10H-ZnS, (101̄0) plane strained biaxially by -3% by Stillinger-Weber (force field) -> volume 19.3 Å3/atom; vs experiment: unstrained ZnS (10-layer polytype, P63mc): volume 19.76 Å³/atom (diffraction)
Cd₂BiAsSe₆ (P31m) by PBE -> E_f -0.18 eV/atom